First-principles data

PET-MAD-S 1.6 (machine-learned potential) predicts that La2Au2GePb [P3m1] has a shear modulus (Hill average) of 25.15 GPa, a Young's modulus (Hill average) of 67.07 GPa, an elastic constant C11 of 114.4 GPa, an elastic constant C12 of 63.49 GPa, an elastic constant C13 of 54.87 GPa and an elastic constant C33 of 65.20 GPa.

PET-OMat-S (machine-learned potential) predicts that Co₂Ni₂Mn [R3̄m] has a shear modulus (Hill average) of 98.17 GPa, a Young's modulus (Hill average) of 236.0 GPa, an elastic constant C11 of 300.8 GPa, an elastic constant C12 of 75.13 GPa, an elastic constant C13 of 32.66 GPa and an elastic constant C33 of 307.9 GPa.

SevenNet-l3i5 (machine-learned potential) predicts that ordered Mg₀.₂₅Cd₀.₂₅Zn₀.₅O [P3m1] has a shear modulus (Hill average) of 34.43 GPa, a Young's modulus (Hill average) of 93.85 GPa, an elastic constant C11 of 157.5 GPa, an elastic constant C12 of 89.83 GPa, an elastic constant C13 of 86.43 GPa and an elastic constant C33 of 189.7 GPa.

PET-OMat-S (machine-learned potential) predicts that Al₃AsSb₂ [P3m1] has a shear modulus (Hill average) of 30.29 GPa, a Young's modulus (Hill average) of 76.28 GPa, an elastic constant C11 of 95.29 GPa, an elastic constant C12 of 35.90 GPa, an elastic constant C13 of 24.70 GPa and an elastic constant C33 of 114.4 GPa.

PET-MAD-S 1.6+D3(BJ) (machine-learned potential) predicts that ordered In₀.₅Ga₀.₅Se [R3m] has a shear modulus (Hill average) of 17.76 GPa, a Young's modulus (Hill average) of 44.66 GPa, an elastic constant C11 of 81.26 GPa, an elastic constant C12 of 23.65 GPa, an elastic constant C13 of 12.46 GPa and an elastic constant C33 of 38.63 GPa.

MACE-MPA-0 (machine-learned potential) predicts that Ta3Ir3Ge2Si [P-6] has a shear modulus (Hill average) of 71.02 GPa, a Young's modulus (Hill average) of 194.2 GPa, an elastic constant C11 of 320.0 GPa, an elastic constant C12 of 218.1 GPa, an elastic constant C13 of 197.2 GPa and an elastic constant C33 of 323.3 GPa.

MACE-MPA-0 (machine-learned potential) gives Zn₂SnHfO₆ [R3] a shear modulus (Hill average) of 78.88 GPa, a Young's modulus (Hill average) of 197.1 GPa, an elastic constant C11 of 277.1 GPa, an elastic constant C12 of 107.4 GPa, an elastic constant C13 of 70.22 GPa and an elastic constant C33 of 173.8 GPa.

GGA-PBEsol gives Al2NP [Pmn21] a shear modulus (Hill average) of 51.71 GPa and a Young's modulus (Hill average) of 135.6 GPa.

MACE-MPA-0 (machine-learned potential) predicts that ordered CaHf₀.₅Zr₀.₅O₃ [P4/mmm] has a shear modulus (Hill average) of 83.60 GPa, a Young's modulus (Hill average) of 214.8 GPa, an elastic constant C11 of 271.2 GPa, an elastic constant C12 of 147.8 GPa, an elastic constant C13 of 78.98 GPa and an elastic constant C33 of 339.6 GPa.

PET-MAD-S 1.6 (machine-learned potential) gives AgSn₃ [Pm3̄m] a shear modulus (Hill average) of 8.23 GPa, a Young's modulus (Hill average) of 23.49 GPa, an elastic constant C11 of 58.29 GPa, an elastic constant C12 of 50.51 GPa, an elastic constant C44 of 13.52 GPa and a Poisson's ratio (Hill average) of 0.426.

MACE-MPA-0 (machine-learned potential) gives ordered Si₀.₇₅Sn₀.₂₅ [P4̄m2] a shear modulus (Hill average) of 31.84 GPa, a Young's modulus (Hill average) of 83.55 GPa, an elastic constant C11 of 119.9 GPa, an elastic constant C12 of 41.74 GPa, an elastic constant C13 of 59.28 GPa and an elastic constant C33 of 107.0 GPa.

GGA-PBEsol gives Hg3S2Te [P3m1] a shear modulus (Hill average) of 13.62 GPa, a Young's modulus (Hill average) of 37.52 GPa, an elastic constant C11 of 73.88 GPa, an elastic constant C12 of 40.63 GPa, an elastic constant C13 of 36.93 GPa and an elastic constant C33 of 84.20 GPa.

SevenNet-l3i5 (machine-learned potential) gives CrMoN₂ [P3̄m1] a shear modulus (Hill average) of 117.1 GPa, a Young's modulus (Hill average) of 308.1 GPa, an elastic constant C11 of 385.3 GPa, an elastic constant C12 of 197.0 GPa, an elastic constant C13 of 179.6 GPa and an elastic constant C33 of 675.0 GPa.

PET-MAD-S 1.6 (machine-learned potential) gives MgHfSi [P6₃/mmc] a shear modulus (Hill average) of 63.23 GPa, a Young's modulus (Hill average) of 157.6 GPa, an elastic constant C11 of 167.1 GPa, an elastic constant C12 of 78.46 GPa, an elastic constant C13 of 61.76 GPa and an elastic constant C33 of 195.1 GPa.

EAM (force field) predicts that Ag has a shear modulus (Hill average) of 29.82 GPa, a Young's modulus (Hill average) of 81.67 GPa, an elastic constant C11 of 124.7 GPa, an elastic constant C12 of 93.77 GPa, an elastic constant C44 of 46.22 GPa and a Poisson's ratio (Hill average) of 0.369. Measurements on it find a shear modulus of 30.3 GPa (fcc), a Young's modulus of 83 GPa (polycrystal, annealed, commercial purity), a C11 of 124 GPa (fcc, 298 K), a C12 of 94 GPa (fcc, single crystal), a C44 of 46.1 GPa (single crystal) and a Poisson's ratio of 0.367 (fcc).

PET-MAD-S 1.6 (machine-learned potential) predicts that HgZn₂S₃ [P3m1] has a shear modulus (Hill average) of 23.89 GPa, a Young's modulus (Hill average) of 64.07 GPa, an elastic constant C11 of 96.16 GPa, an elastic constant C12 of 50.28 GPa, an elastic constant C13 of 45.38 GPa and an elastic constant C33 of 134.1 GPa.

LDA predicts that rock-salt BaSe [Fm-3m] has a shear modulus (Hill average) of 25.13 GPa, a Young's modulus (Hill average) of 63.62 GPa, an elastic constant C11 of 107.5 GPa, an elastic constant C12 of 14.19 GPa and an elastic constant C44 of 16.17 GPa.

PET-OMAD-S (machine-learned potential) predicts that GaSb [P6₃/mmc] has a shear modulus (Hill average) of 7.69 GPa, a Young's modulus (Hill average) of 22.17 GPa and an energy relative to the wurtzite structure of 186.1 meV/atom. In the lab, GaSb (F-43m) shows a shear modulus of 34.2 GPa (isotropic average of measured elastic constants). In the lab, GaSb (zincblende, F-43m) shows a Young's modulus of 88 GPa (isotropic polycrystal average).

MACE-MPA-0 (machine-learned potential) predicts that CaOsS3 [Pnma] has a shear modulus (Hill average) of 31.81 GPa, a Young's modulus (Hill average) of 83.53 GPa and an energy relative to the I4/mcm structure of -40.56 meV/atom.

GGA-PBEsol gives HfGeO₄ [C2/m] a shear modulus (Hill average) of 33.26 GPa, a Young's modulus (Hill average) of 92.91 GPa, a Poisson's ratio (Hill average) of 0.397, a longitudinal speed of sound in a polycrystal of 5.335 km/s and a transverse speed of sound in a polycrystal of 2.208 km/s.

PET-MAD-S 1.6 (machine-learned potential) predicts that Ti [Fm3̄m] has a shear modulus (Hill average) of 20.20 GPa, a Young's modulus (Hill average) of 56.21 GPa, an elastic constant C11 of 94.56 GPa, an elastic constant C12 of 81.69 GPa, an elastic constant C44 of 41.32 GPa and a Poisson's ratio (Hill average) of 0.391. As measured, Ti (P63/mmc) has a Young's modulus of 110 GPa (annealed) and a Poisson's ratio of 0.32 (298 K). As measured, Ti (alpha, hcp, P63/mmc) has a shear modulus of 44 GPa (commercially pure).

MACE-MPA-0 (machine-learned potential) predicts that B2 ScAg has a shear modulus (Hill average) of 33.80 GPa, a Young's modulus (Hill average) of 87.63 GPa, an elastic constant C11 of 100.1 GPa, an elastic constant C12 of 57.46 GPa, an elastic constant C44 of 46.05 GPa and a Poisson's ratio (Hill average) of 0.296.

PET-OMat-S (machine-learned potential) gives ordered SnS₀.₂Se₀.₄Te₀.₄ [Cm] a shear modulus (Hill average) of 15.83 GPa, a Young's modulus (Hill average) of 40.29 GPa, a Poisson's ratio (Hill average) of 0.273, a longitudinal speed of sound in a polycrystal of 2.945 km/s, a transverse speed of sound in a polycrystal of 1.646 km/s and an elastic Debye temperature of 176.5 K.

GGA-PBE gives CuAu-ordered InGaSb2 [P-4m2] (remark: doubtful) a shear modulus (Hill average) of 21.44 GPa, a Young's modulus (Hill average) of 54.62 GPa, an elastic constant C11 of 69.45 GPa, an elastic constant C12 of 21.24 GPa, an elastic constant C13 of 29.47 GPa and an elastic constant C33 of 62.78 GPa.

LDA gives Ge a shear modulus (Hill average) of 55.34 GPa, a Young's modulus (Hill average) of 132.5 GPa, an elastic constant C11 of 127.9 GPa, an elastic constant C12 of 45.31 GPa and an elastic constant C44 of 67.32 GPa. Experimentally, it has a shear modulus of 56.6 GPa (diamond, isotropic polycrystal average), a Young's modulus of 128 GPa, a C11 of 128.35 GPa (single crystal, 298 K), a C12 of 48.8 GPa (single crystal, 298 K) and a C44 of 68.16 GPa.

r²SCAN predicts that RuP₂ [Pnnm] (fixed RuAs₂ cell) has a shear modulus (Hill average) of 109.0 GPa, a Young's modulus (Hill average) of 233.4 GPa, a Poisson's ratio (Hill average) of 0.071, a longitudinal speed of sound in a polycrystal of 6.640 km/s and a transverse speed of sound in a polycrystal of 4.513 km/s.

rigid-ion Morse (force field) predicts that cubic BaTiO₃ (pressure: 3 GPa) has a shear modulus (Hill average) of 93.33 GPa, a Young's modulus (Hill average) of 238.1 GPa, an elastic constant C11 of 248.6 GPa, an elastic constant C12 of 141.0 GPa and an elastic constant C44 of 134.9 GPa. Experimentally, BaTiO3 (cubic, Pm-3m) at ambient pressure has a Young's modulus of 120 GPa (ceramic, above Tc), a C11 of 214 GPa, a C12 of 140 GPa and a C44 of 119 GPa. Experimentally, BaTiO3 (tetragonal, P4mm) at ambient pressure has a shear modulus of 67 GPa (polycrystal, 293 K).

PET-MAD-S 1.6 (machine-learned potential) gives In₅PBiSb₃ [R3m] a shear modulus (Hill average) of 21.20 GPa, a Young's modulus (Hill average) of 54.82 GPa, an elastic constant C11 of 75.79 GPa, an elastic constant C12 of 29.16 GPa, an elastic constant C13 of 26.12 GPa and an elastic constant C33 of 83.32 GPa.

PET-OMAD-S (machine-learned potential) predicts that Mg₃Na₂P₂S [P4/mmm] has a shear modulus (Hill average) of 29.57 GPa, a Young's modulus (Hill average) of 74.69 GPa, an elastic constant C11 of 93.13 GPa, an elastic constant C12 of 35.09 GPa, an elastic constant C13 of 23.25 GPa and an elastic constant C33 of 124.2 GPa.

CHGNet 0.3.0 (machine-learned potential) gives Sr₂NbSnO₆ [P4/mmm] a shear modulus (Hill average) of 58.15 GPa, a Young's modulus (Hill average) of 154.7 GPa, an elastic constant C11 of 277.2 GPa, an elastic constant C12 of 92.70 GPa, an elastic constant C13 of 90.10 GPa and an elastic constant C33 of 269.5 GPa.

MACE-MPA-0 (machine-learned potential) predicts that TiSiO₄ [Pmn2₁] has a shear modulus (Hill average) of 144.1 GPa, a Young's modulus (Hill average) of 359.4 GPa, a Poisson's ratio (Hill average) of 0.247, a longitudinal speed of sound in a polycrystal of 10.16 km/s, a transverse speed of sound in a polycrystal of 5.887 km/s and an elastic Debye temperature of 924.5 K.

MACE-MPA-0 (machine-learned potential) gives IrWO₅ [Amm2] a shear modulus (Hill average) of 54.45 GPa, a Young's modulus (Hill average) of 146.7 GPa, a Poisson's ratio (Hill average) of 0.347, a longitudinal speed of sound in a polycrystal of 5.416 km/s, a transverse speed of sound in a polycrystal of 2.624 km/s and an elastic Debye temperature of 367.1 K.